## Mo$_{4}$CuGa (I422), constrained to the Ta$_{4}$CuGa lattice
GGA-PBEsol results
ab-plane electron-phonon resistivity at 300 K: 144.4 μΩ-cm
phonon-limited electrical resistivity ρ$_{c}$ at 300 K: 86.11 μΩ-cm
λ$_{ep}$: 0.667
conduction-electron mean free path at 300 K: 1.968 nm

## Hf$_{2}$In$_{2}$N (R-3m)
PET-MAD-S 1.6 (machine-learned potential) results
G$_{H}$: 62.92 GPa
E$_{VRH}$: 157.0 GPa
elastic stiffness constant C$_{11}$: 195.8 GPa
elastic stiffness constant C$_{12}$: 45.84 GPa
elastic stiffness constant C$_{13}$: 55.86 GPa
elastic stiffness constant C$_{33}$: 228.5 GPa

## CaScTaPt$_{2}$ (I-4m2)
r²SCAN results
(ρλ)_c: 19.67 10⁻¹⁶ Ω m²

## TiAl3-type TaNi$_{3}$, (100) plane strained biaxially by +1.2%
PET-OMat-S (machine-learned potential) results
V/N: 12.4 Å³ per atom
experiment: unstrained TaNi3 (I4/mmm): volume 12.26 Å³/atom (diffraction)

## AuZn$_{2}$Ge (P6$_{3}$/mmc)
r²SCAN results
DOS near E$_{F}$ (about ±0.2 eV): 0.376 states/eV per atom

## CdMg$_{2}$S$_{2}$Se (Imm2)
PBEsol+U results
V/N: 24.3 Å³ per atom

## VNiAs (P-62m)
TASK results
remark: doubtful: the average over energy may be far from the value at the Fermi level itself, and can even change the other way
DOS near E$_{F}$ (about ±0.2 eV): 0.910 states/eV per atom

## Au$_{3}$Cu (I4/mmm), under biaxial strain of +2.4% in the (100) plane, other dimensions fixed
PET-OMAD-S (machine-learned potential) results
remark: without LO-TO splitting
highest-frequency Γ mode without LO–TO splitting: 141 cm^-1